| formula | space group | method | volume [Å³ per atom] | experiment |
|---|---|---|---|---|
| GaSbTe2 | Pnma | r2SCAN+rVV10 | 34.1 | - |
| TiSiSe | P4/nmm | r2SCAN meta-GGA | 17.2 | - |
| ZnBe₄Se₅ | P2₁ | r2SCAN+rVV10 | 18.0 | - |
| Ir₂Nb₉N₈ | R3m | r2SCAN meta-GGA | 11.6 | - |
| SrLaInSeS₃ | Pmc2₁ | r2SCAN+rVV10 | 25.6 | - |
| TiTaC2 | I41/amd | revTPSS | 10.6 | - |
| Au17GaAl18S36 | Amm2 | HSE06 hybrid DFT | 19.5 | - |
| Ag₂HfO₃ | C2/m | r2SCANh | 15.0 | - |
| W₃Si₄As₂ | I4/mmm | r2SCAN+rVV10 | 15.3 | - |
| Ta₅SeS₂ | P4/nmm | r2SCAN+D4 | 18.1 | - |
| Sc6GeSe5 | C2/m | r2SCAN meta-GGA | 20.6 | - |
| LiSr₂Mg₂AlN₄ | P1 | r2SCAN meta-GGA | 13.5 | - |
| K₂Ti₃Te₄ | C2/m | r2SCAN+rVV10 | 31.0 | - |
| PdSnTe₄ | P2/m | r2SCAN+rVV10 | 27.4 | - |
| Sc₁₃Hf₁₅N₂₉ | R3m | r2SCAN+rVV10 | 11.5 | - |
| 1T-platinum disulphide | - | r2SCAN+rVV10 | 18.7 | volume 18.26 Å³/atom (diffraction) |
| NaTi₉Ta₄NS₂₅ | P1 | r2SCAN meta-GGA | 22.1 | - |
| Sc₃O | R-3m | r2SCAN meta-GGA | 19.1 | - |
| K₂Hf₂Se₅ | Cmc2₁ | r2SCAN meta-GGA | 29.0 | - |
| Nb₁₁VSi₁₁B | Imm2 | r2SCAN meta-GGA | 14.8 | - |
| Cs4Li4Cu2Ga2Se5S3 | C2 | HSEsol | 24.2 | - |
| Sr₃B₂N₄ | I4/mmm | r2SCAN meta-GGA | 16.3 | - |
| Mg3VS4 | Cmmm | r2SCAN meta-GGA | 17.2 | - |
| AuGe₇V₁₆O₄₈ | P1 | r2SCAN+U | 10.3 | - |